According to r2SCAN+rVV10, C13H14O3S (P-1) has an energy of formation of -0.2 eV per atom.
At the DFT (r2SCAN) level, Ca2Cu3Ga4Pt (P-4m2) shows an energy of formation of -0.5 eV per atom.
At the DFT (r2SCAN) level, Ir2ScZr (P4/mmm) shows an energy of formation of -1.0 eV per atom.
According to DFT (r2SCAN), KNaO2Zn (C2/c) has an energy of formation of -1.5 eV per atom.
According to DFT (r2SCAN), NOU (Pnma) has an energy of formation of -2.6 eV per atom.
At the DFT (r2SCAN) level, CoPt2Zr (P4/mmm) shows an energy of formation of -0.8 eV per atom.
At the r2SCAN+rVV10 level, C10H14Br2ClN (P-1) shows an energy of formation of -0.2 eV per atom.
At the r2SCAN+U level, CuF6Rb2Zn (Pmmm) shows an energy of formation of -2.6 eV per atom.
According to DFT (r2SCAN), Ca3P2Pd7 (Cmmm) has an energy of formation of -0.8 eV per atom.
At the DFT (r2SCAN) level, GaNTi3 (P4/mbm) shows an energy of formation of -1.1 eV per atom.
According to DFT (r2SCAN), NaLiTiN2 (C2/m) has an energy of formation of -1.1 eV per atom.
At the r2SCAN+rVV10 level, F2H5N2Sc (P21/c) shows an energy of formation of -1.5 eV per atom.
At the r2SCAN+U level, Rb2LiPuI5 (Cmc21) shows an energy of formation of -1.6 eV per atom.
According to DFT (r2SCAN), CuIr2La2 (C2/c) has an energy of formation of -0.6 eV per atom.
According to DFT (r2SCAN), Ca2Co2Ga3 (C2/m) has an energy of formation of -0.3 eV per atom.
According to r2SCAN+rVV10, KCuRhBr6 (C2) has an energy of formation of -0.8 eV per atom.
At the DFT (r2SCAN) level, NbMoNi6 (Pmm2) shows an energy of formation of -0.2 eV per atom.
According to DFT (r2SCAN), Y3RhGa3 (C2/m) has an energy of formation of -0.8 eV per atom.
At the DFT (r2SCAN) level, Li2Ca (Fd-3m) shows an energy of formation of 0.0 eV per atom. As measured, Li2Ca (P63/mmc) has a formation enthalpy of -8.1 kJ/mol, or -0.028 eV per atom (by solution calorimetry).
According to DFT (r2SCAN), IrRh5Ti2 (Amm2) has an energy of formation of -0.7 eV per atom.
At the DFT (r2SCAN) level, Ti4AlC2Bi (P-6m2) shows an energy of formation of -0.7 eV per atom.
At the DFT (r2SCAN) level, Cu3MgSb4Sr2 (P-4m2) shows an energy of formation of -0.6 eV per atom.
According to DFT (r2SCAN), Al7Y3Zn2 (R-3m) has an energy of formation of -0.5 eV per atom.
At the DFT (r2SCAN) level, LaNiZnGa2 (Imm2) shows an energy of formation of -0.5 eV per atom.